Simulation summary

Mg₃Ga₂AlB₆ (P3m1, trigonal); DFT-r2SCAN; energy of formation -0.13 eV per atom
La₂Co (Pnnm, orthorhombic); DFT-PBE; density 6.14 g/cm³; energy above competing phases 14 meV/atom; cohesive energy 4.59 eV/atom; states at Fermi level 0.84 per eV per atom
boron-decorated Σ5(210) boundary of tungsten; DFT-PBE; work of separation 5.53 J/m²; segregation energy -4.45 eV per solute; embrittling potency -1.02 eV per solute; segregation energy of the least bound solute -4.45 eV
Ta₂Pt₃Se₈ (Pbam, orthorhombic); DFT-r2SCAN; density 8.64 g/cm³; energy above competing phases -52 meV/atom; cohesive energy 4.81 eV/atom
LiGaI₂ (P2₁/m, monoclinic); DFT-HSE06; calculated least direct gap 1.82 eV
LiTiPtAl (F4̄3m, cubic), (331) surface; r2SCAN+rVV10 (remark: may be polar); surface energy 2.20 J/m²
CsScTe₂ (P6₃/mmc, hexagonal); DFT-HSE06; calculated band gap 1.57 eV
Cu₂ZrGa (Fm3̄m, cubic), (111) surface; DFT-PBE; surface energy 1.55 J/m²
Li2CuI3 (Imm2), interstitial H; the study of a defect (r2SCAN+rVV10, against HSE06's band edges); defect's formation energy in mid-gap, under the growth that favours it 1.23 eV
RbSmO2 (R-3m); DFT-r2SCAN; volume 18.2 Å³ per atom [observed: volume = 18.23 Å³/atom (diffraction)]
V₃B₅As (P3̄m1, trigonal), (0001) surface; DFT-r2SCAN; work function 5.39 eV
CsTlSnCl₆ (F4̄3m, cubic), (111) surface, against: GaAs; r2SCAN+rVV10; ionisation energy by the slab's functional 7.35 eV; electron affinity by the slab's functional 4.40 eV